The point defect v_{Cl}× (site 1 of 3) in Cs6Cl5Br (Cmmm) (24-atom cell) was studied in GGA-PBEsol, where its mean radial displacement of the defect's first coordination shell (positive outward) equals 0.028 Å and its displacement d_max of the most displaced host atom equals 0.028 Å. Within LDA, L12 PtNi3 (Pm-3m) is found to have a magnetization M of 0.6 μ_B/atom. When it is measured, the saturation moment per atom is 0.38 μB (Cu3Au type (L1_2), ordered, annealed, ordered; extrapolated to 0 K). Fe4Pt4NiPd3 (P1) was studied in EAM (force field), where its bulk modulus equals 211 GPa. HfN (P6_3/mmc) was studied in AM05 (remark: doubtful: it includes the strain energy of another functional's geometry), where its heat of formation equals -2.0 eV atom⁻¹. Experimentally, HfN (Fm-3m) has a formation enthalpy of -369.2 kJ/mol (298.15 K). A (10-10)-oriented surface of L11 NiCu (R-3m) (5.1 Å film) was studied in GGA-PBE, where its surface energy equals 1.9 J m⁻². Within HSE06@PBE, CsRbLiInCl6 (F-43m) is found to have a computed E_gap of 4.3 eV. The point defect Ag_{Cu} in L12 Cu3Pt (1 in 24) was studied in GGA-PBEsol, where its near-Fermi-level density of states (DOS, window half-width ≈ 0.4 eV) equals 0.399 states/eV per atom. Within GGA-PBE, the point defect Sn_{N} in In4AsN3 (P-43m) (1 in 12) is found to have an average of the 4 shortest interatomic distances from the doping site of 2.867 Å and a volume change per atom of 4.743 %. Within LDA+U, a (010)-oriented surface of TiGeO4 (Cmmm) (9.6 Å film) (remark: doubtful: it includes the strain energy of another functional's geometry) is found to have a surface energy of 1.5 J m⁻². Within GGA-PBEsol, ZnSiAs2 (I2_12_12_1) (under -1% of biaxial strain in the (100) plane (on the ordered crystal's own axes)) is found to have a computed largest spacing between adjacent energy levels near the Fermi level of 0.934 eV and a computed energy gap between occupied and unoccupied states of 0.934 eV. In experiments on unstrained ZnSiAs2 (I-42d), the band gap is 1.7 eV. Lu3TaO7 (Cmcm) was studied in RPBE (remark: doubtful: it includes the strain energy of another functional's geometry), where its heat of formation equals -3.2 eV atom⁻¹. Within GGA-PBE, YGaAlN3 (Cc) is found to have a heat of formation of -1.1 eV atom⁻¹. Within GGA-PBE, the point defect Si_{i}× in ordered Ge1.5Si1.5N4 (R3) (28-atom cell, from the pure elements) is found to have a defect formation energy of 6.7 eV. Within revPBE, Ga2ScInO6 (R3) (remark: doubtful: it includes the strain energy of another functional's geometry) is found to have a heat of formation of -2.0 eV atom⁻¹. A (010)-oriented surface of CdCoF4 (Cmmm) (3.5 Å film) was studied in RPBE, where its maximum local spin moment equals 2.737 μ_B. A (11-20)-oriented surface of ordered Cd0.5Hg0.5S0.5Te0.5 (P3m1) (8.7 Å film) was studied in HSE, where its computed E_gap equals 1.8 eV. Within r2SCAN+rVV10, the point defect v_{Al}× (site 3 of 3) in Na7Al3O8 (P-1) (36-atom cell, from the pure elements) is found to have a defect formation energy of 12.2 eV. The point defect v_{La}× in LaSi2TaO8 (I-4m2) (48-atom cell, from the pure elements) was studied in GGA-PBEsol, where its defect formation energy equals 14.3 eV. Pt5Au3Ag2 (P1) was studied in GGA-PBEsol (remark: doubtful), where its near-Fermi-level density of states (DOS, window half-width ≈ 0.4 eV) equals 0.726 states/eV per atom and its enthalpy of mixing ΔH_mix from the C2/m end members Au4Ag and Pt4Ag equals 37.46 meV per atom. Within SevenNet-0 (machine-learned potential), Ag6SbAsO8 (P23) is found to have a heat of formation of -0.6 eV atom⁻¹. Within optB88-vdW, AgPtGa8 (C222) is found to have a computed E_gap of 0.0 eV. Within GGA-PBE, C substituting for N (site 2 of 6) in Sc2YInAl2N6 (P1) (5.56% C) is found to have a total spin magnetic moment of the cell of 1 μ_B and a maximum local spin moment of 0.352 μ_B. Within rVV10, V2MoO8 (Cm) is found to have a mean atomic volume of 13 Å^3/atom. Experiment gives V2MoO8 (Cmm2) a volume of 13.18 Å³/atom (diffraction). A (100)-oriented surface of RuCoSi2 (P2_1) (9.1 Å film) was studied in GGA-PBEsol, where its surface energy equals 2.7 J m⁻².